DFT results

We ran CHGNet 0.3.0+D3(BJ) (machine-learned potential) on Mg3SeTe2 [P3m1, no. 156] (ε_biax = -0.5% in the (0001) plane) and found that its volume per atom is 30.2 A^3/atom.
When W2In2BC [Amm2, no. 38] is calculated with PBEsol, the volume per atom is 14.5 A^3/atom.
We ran PBE on fcc Pt and found that its volume per atom is 15.6 A^3/atom. In experiments on it, the volume is 15.09 Å³/atom (diffraction).
When Bi2RuFeO6 [R3] (-2% biaxial strain in the (0001) plane) is calculated with PBEsol, the volume per atom is 12.1 A^3/atom.
We ran PBE on Mo5As4 [I4/m] and found that its volume per atom is 17.1 A^3/atom.
When ZnSnO2 [P21/m, no. 11] is calculated with vdW-DF-cx, the volume per atom is 15.3 A^3/atom.
When W3Ag2 [Fmmm] (+1.2% biaxial strain in the (100) plane) is calculated with PBEsol, the volume per atom is 16.2 A^3/atom.
When ordered Ta0.5Nb0.5C [R-3m, no. 166] (ε_biax = -0.5% in the (0001) plane) is calculated with LDA, the volume per atom is 10.8 A^3/atom.
When Au [Fm-3m] is calculated with LDA, the volume per atom is 16.9 A^3/atom. Experiment gives it a volume of 16.88 Å³/atom (293 K, diffraction).
When Co3Al2GeO8 [Imm2, no. 44] (-0.75% uniaxial deformation along [100]) is calculated with PET-OMat-S (machine-learned potential), the volume per atom is 10.2 A^3/atom.
When ScInP2 [P4/mmm] is calculated with SevenNet-l3i5 (machine-learned potential), the volume per atom is 20.2 A^3/atom.
We ran PBE on Nb2AsP [Imm2] (+1% biaxial strain in the (001) plane) and found that its volume per atom is 17.0 A^3/atom.
We ran PBEsol on NbP [I41md, no. 109] (ε_biax = -1.5% in the (110) plane) and found that its volume per atom is 15.2 A^3/atom.
When PdAu4Cu3Sn4 [C2/m, no. 12] (-1.6% uniaxial deformation along [010]) is calculated with PET-OMAD-S (machine-learned potential), the volume per atom is 17.9 A^3/atom.
We ran SevenNet-l3i5+D3(BJ) (machine-learned potential) on Ca2HfZrO6 [P4/mmm, no. 123] and found that its volume per atom is 13.9 A^3/atom.
When Ba2YGaS5 [Cmc21, no. 36] is calculated with PBEsol, the volume per atom is 25.4 A^3/atom.